1. Nb<sub>5</sub>VN<sub>3</sub> (Cm): r²SCAN+rVV10 (remark: doubtful: it includes the strain energy of another functional's geometry) formation energy per atom -1.11 eV atom⁻¹
2. Cs4GaI5 (I4): DFT (PBEsol) formation energy per atom -1.43 eV atom⁻¹
3. TaTi<sub>3</sub>Si<sub>4</sub> (Pm): HSE06 hybrid DFT atomic volume 14.7 Å³ per atom
4. Zr<sub>4</sub>RuRh (P4/mmm): DFT (PBEsol) ρ(300 K) 26.4 μΩ·cm
5. rock-salt InAs, -2% biaxial strain in the (001) plane: vdW-DF3-opt2 DOS within ~0.2 eV of E<sub>F</sub> 0.565 states/eV per atom, average v<sub>F</sub> 8.406 10⁵ m/s, energy relative to the unstrained structure 10.92 meV atom⁻¹, mean in-plane stress σ<sub>∥</sub> (positive = tensile) -3.739 GPa
6. BeAg2GeO4 (No. 82): MACE-MPA-0 (machine-learned potential) stiffness matrix element C44 28.90 GPa, Poisson's ratio ν<sub>H</sub> in the Hill approximation 0.372, polycrystalline longitudinal sound velocity 4.868 km/s, shear sound speed (polycrystalline) 2.196 km/s, elastic Debye temperature θ<sub>D</sub> 319.4 K
7. Cs2GeCl5Br (I4mm), -0.8% uniaxial strain along [110]: PET-OMat-S (machine-learned potential) (remark: without LO-TO splitting) highest optical phonon frequency at Γ 280 cm⁻¹
8. Co<sub>2</sub>B (I4/mcm), +0.8% biaxial strain in the (001) plane: DFT (PBEsol) DOS within ~0.2 eV of E<sub>F</sub> 1.111 states/eV per atom, near-E<sub>F</sub> spin polarization -50.37 %, largest single-site spin moment (m<sub>max</sub>) 0.950 μB, energy relative to the unstrained structure 1.748 meV atom⁻¹, mean in-plane stress σ<sub>∥</sub> (positive = tensile) 3.780 GPa [experiment: unstrained Co2B (tetragonal CuAl2-type, I4/mcm): ordered moment = 0.8 μB (for Co)]
9. Cu<sub>2</sub>CrInO<sub>4</sub> (C2/m): HSEsol (remark: not the ground state) largest single-site spin moment (m<sub>max</sub>) 2.903 μB
10. Y<sub>2</sub>Co<sub>2</sub>Te (P-6m2): DFT-LDA formation energy per atom -0.75 eV atom⁻¹
11. YPt2Ge2 (I4/mmm): PET-OMAD-S (machine-learned potential) (remark: without LO-TO splitting) highest optical phonon frequency at Γ 280 cm⁻¹
12. RbAuICl (R3m): GW (G0W0 from HSE06) theoretical bandgap energy 6.20 eV